DFT results

| Compound | Symmetry | Case | Method | Remark | Result | experiment |
|---|---|---|---|---|---|---|
| gamma′-Pt3Al | - | under biaxial strain of -2% in the (111) plane | DFT-r2SCAN | - | a-axis lattice constant 3.861 angstrom; D_calc 17.68 g/cm3; average nearest-neighbor distance 2.696 angstrom; shortest Pt–neighbor distance in the first coordination shell 2.696 angstrom; distance from platinum to the furthest atom in its first coordination sphere 2.763 angstrom; ε⊥ (normal to the (111) plane) 1.632 % | unstrained Pt3Al (L1_2, Pm-3m): a = 3.877 Å; unstrained Pt3Al (phase not stated): density 17.453 g/cm³ (X-ray) |
| BaRuF6 | R-3m, no. 166 | - | DFT-PBEsol | - | E_form -2.62 eV/atom | - |
| Y2CBrCl | Cm, no. 8 | Cm site ordering | GLLB-SC | - | theoretical energy gap 2.20 eV | - |
| CoOF | P41212, no. 92 | in the TiOF lattice | DFT-HSE06 | - | theoretical energy gap 1.79 eV | - |
| Ag2HgSiSe2Te2 | Cm, no. 8 | Cm ordered phase, 50% dissimilar pairs | DFT-r2SCAN | - | ΔE vs. Fmm2 order -0.096 meV per atom | - |
| YOs2 | Fd-3m, no. 227 | - | DFT-PBEsol | - | bulk modulus B 228 GPa | - |
| UO3 | Pm-3m, no. 221 | - | DFT-HSE06 | - | theoretical energy gap 3.27 eV | band gap 2.17 eV (experimental value quoted from Idriss) |
| Ba6Bi3O2 | I4/mmm, no. 139 | - | DFT-PBEsol | - | wavenumber of the lowest-lying optical phonon at the Brillouin zone centre (negative if imaginary) 25.75 cm-1 | - |
| Pd2Al3 | P63/mmc, no. 194 | pressurized to 6 GPa | DFT-PBEsol | - | atomic volume 16.1 Å^3/atom | - |
| In2O3 | Cmc21, no. 36 | - | r2SCAN+rVV10 | - | theoretical energy gap 1.68 eV | In2O3 (phase not stated): optical gap 3.7 eV (direct) |
| C10H6Te2 | P-1 | - | rVV10 | - | atomic volume 12.6 Å^3/atom | volume 13.11 Å³/atom (298 K, diffraction) |
| Ag2HfCl6 | R-3, no. 148 | - | HSE06+D3(BJ) | - | theoretical minimum direct energy gap 4.711 eV | - |
| L12 TiRh3 | - | - | DFT-HSE06 | - | Fermi velocity averaged over the Fermi surface 6.102 10⁵ m/s | - |
| AlSF | Amm2, no. 38 | - | r2SCAN+D3(BJ) | - | E_form -2.00 eV/atom | - |
| GeSi10C5 | P3m1 | at 16 GPa | DFT-PBEsol | - | density of states within about 0.4 eV of the Fermi energy 0.272 states/eV per atom | - |
| La3CuPbS7 | P63, no. 173 | - | DFT-PBEsol | - | harmonic mean of the directional hole effective masses 1.075 m₀ | - |
| YScCu2O4 | P-3m1 | -2.4% biaxial strain in the (0001) plane | DFT-r2SCAN | - | atomic volume 13.6 Å^3/atom | - |
| Pb7Se3Te4 | R3m, no. 160 | - | DFT-PBEsol | - | theoretical energy gap 0.42 eV | - |
| NbGe7C8 | P3m1, no. 156 | - | PBEsol+DMFT | - | maximum dynamically screened moment of a d shell in the paramagnetic state 0.156 μ_B; largest instantaneous d-electron local moment 1.628 μ_B; quasiparticle mass renormalisation 1.081 | - |
| ludlamite H8Fe3P2O12 | - | - | DFT-PBEsol | - | atomic volume 8.8 Å^3/atom | volume 8.92 Å³/atom (4 K, diffraction) |
| LiF5 | I41/amd, no. 141 | - | PBE0 | - | theoretical minimum direct energy gap 2.603 eV | - |
| C2HgN2O2 | C2/m, no. 12 | - | r2SCAN+D4 | - | E_form -0.33 eV/atom | - |
| NbAg4 | R-3m, no. 166 | - | DFT-PBEsol | - | density of states within about 0.2 eV of the Fermi energy 0.511 states/eV per atom | - |
| CrSi2-type TaGe2 | - | - | DFT-r2SCAN | - | bulk modulus B 164 GPa | - |
| ZrB2C | R-3m, no. 166 | in the UB2C lattice | DFT-PBEsol | - | density of states within about 0.4 eV of the Fermi energy 0.313 states/eV per atom | - |
| ordered Ba2Cu2Te0.5S0.5Se2 | P-1, no. 2 | - | MS2 | doubtful: it includes the strain energy of another functional's geometry | E_form -1.12 eV/atom | - |
| MnFe5Pt6 | Cmmm, no. 65 | - | DFT-PBEsol | not the ground state | isotropic aggregate VP 4.817 km s⁻¹; S-wave velocity of the polycrystalline material 2.585 km s⁻¹; Debye temperature ΘD from the average sound velocity 360.7 K | - |
| Sc3Ir2Ag3 | P-62m, no. 189 | - | DFT-HSE06 | - | c33 186.5 GPa; c44 46.39 GPa; Poisson's ratio (Voigt–Reuss–Hill average) 0.315; isotropic aggregate VP 4.253 km s⁻¹; S-wave velocity of the polycrystalline material 2.212 km s⁻¹; Debye temperature ΘD from the average sound velocity 278.5 K | - |
| PdSn4 | Ccce, no. 68 | +3% biaxial strain in (001), no Poisson relaxation | PET-OMAD-S (machine-learned potential) | - | energy difference ΔE with respect to the unstrained lattice 17.00 meV per atom; mean in-plane stress σ∥ (positive = tensile) 3.568 GPa | - |
| Ga2AsBi | I-42d, no. 122 | pressurized to 1.5 GPa | AM05 | - | atomic volume 26.7 Å^3/atom | - |
| rock salt NiO | - | - | DFT-HSE06 | not the ground state | maximum site-projected spin moment 1.736 μ_B | ordered moment 1.77 μB (for Ni) |
| CaZrSeO6 | P312, no. 149 | under biaxial strain of +1.6% in the (11-20) plane | DFT-HSE06 | - | effective mass of electrons 0.57 m₀ | - |